| Formula | Space group | Case | Functional | Remark | Result | measured |
|---|---|---|---|---|---|---|
| ordered In0.25Al0.75Sb | Cm | (010)-oriented surface, 8.9 Å thick film | r²SCAN | - | electron affinity 4.0 eV | - |
| Nb2Ti3CN4 | I4mm | neutral carbon-site vacancy (V(C)), 50-atom simulation cell | GGA-PBEsol | - | density of states within about 0.4 eV of the Fermi level 0.413 states/eV per atom | - |
| BaGa2Si2 | Cmcm | neutral Si vacancy, 30-atom cell, from the pure elements | r2SCAN+rVV10 | - | formation energy 1.5 eV | - |
| hafnium molybdenum oxide HfMoO4 | I41/amd | (110)-oriented surface, 7.0 Å thick film | N12 | - | ionization potential 3.5 eV | - |
| TaO2 | I41/a | Nb substituting for Ta, 1 in 8 | HSE | - | computed widest gap near the Fermi level 2.083 eV; computed gap between filled and empty levels 0.891 eV | TaO2 (P42/mnm): band gap 0.3 eV (film, spectroscopic ellipsometry) |
| Ru2CoCu intermetallic | P-6m2 | (11-20)-oriented surface, 3.9 Å thick film | HSEsol | - | computed band gap 0.0 eV | - |
| MgFe4Sn6 intermetallic | I-42m | (100)-oriented surface, 9.8 Å thick film | HISS | - | work function 4.2 eV | - |
| Ta4CdRh11 intermetallic | Amm2 | closely spaced dopants | HSE | - | density of states within about 0.4 eV of the Fermi level 0.372 states/eV per atom | - |
| calcium lanthanum hafnium oxide CaLa2HfO6 | P21/c | - | BEEF-vdW | doubtful | hole mass (harmonic mean over directions) 2.434 m_e | - |
| ruthenium sulfide RuS | P4/nmm | nanosheet, 2 monolayers | r2SCAN+D3(BJ) | - | computed band gap 0.0 eV | - |
| RhTeBr | C2/m | sheet, 2 layers | r2SCAN+D3(BJ)-ATM | - | cleavage energy 0.3 J/m² | - |
| rubidium cadmium indium iodide RbCdInI6 | P312 | - | r²SCAN | - | volume 46 Å³ per atom | - |
| IrPt3Ni3 | R-3 | (10-11) surface, 11.0 Å film | HISS | - | net magnetic moment 0.8 μB per atom | - |
| barium calcium bromide BaCa2Br6 | P-31m | - | r²SCAN | - | volume 37 Å³ per atom | - |
| Sr6Si2SO | C2/m | - | MACE-MPA-0 (machine-learned potential) | - | volume 30 Å³ per atom | - |
| UBN | Cmcm | (100)-oriented surface, 7.1 Å thick film | PBEsol+SOC | - | density of states within about 0.2 eV of the Fermi level 1.894 states/eV per atom | - |
| Pd5Ag2Bi intermetallic | C2/m | neutral palladium-on-bismuth antisite (Pd(Bi)), 32-atom simulation cell | TM | - | density of states within about 0.4 eV of the Fermi level 0.712 states/eV per atom | - |
| TaRu5 intermetallic | C2/c | neutral tantalum-on-ruthenium antisite (Ta(Ru)) (next to 10 Ru and 2 Ta), 36-atom simulation cell | GGA-PBEsol | - | density of states within about 0.4 eV of the Fermi level 0.970 states/eV per atom | - |
| calcium manganese fluoride CaMnF6 | C2/m | (010)-oriented surface, 8.6 Å thick film | HSE | - | mean distance to the nearest neighbour 1.849 Å; distance between the film's outermost nuclei 8.243 Å; shortest distance between two atoms 1.731 Å | - |
| V7Sn intermetallic | I4/mmm | (100)-oriented surface, 10.6 Å thick film | r²SCAN | - | mean distance to the nearest neighbour 2.493 Å; distance between the film's outermost nuclei 9.481 Å; shortest distance between two atoms 2.397 Å | - |
| radium copper indium oxide Ra2CuInO4 | P4/mmm | gallium substitutional on indium (Ga(In)), 1/4 substitution | r2SCAN0 | - | computed widest gap near the Fermi level 3.789 eV; computed gap between filled and empty levels 3.789 eV | - |
| NbCs2Cl4I2 | I4/mmm | neutral iodine-site vacancy (V(I)), 36-atom supercell, elemental reference states | GGA-PBEsol | - | formation energy 2.1 eV | - |
| ordered Mo0.75W0.25Se2 | Imm2 | - | MACE-MPA-0+D3(BJ) (machine-learned potential) | - | volume 20 Å³ per atom | - |
| platinum palladium silicide Pt2PdSi4 | R-3m | neutral silicon-site vacancy (V(Si)) (6-fold site), 28-atom supercell, elemental reference states | GGA-PBEsol | - | formation energy 1.4 eV | - |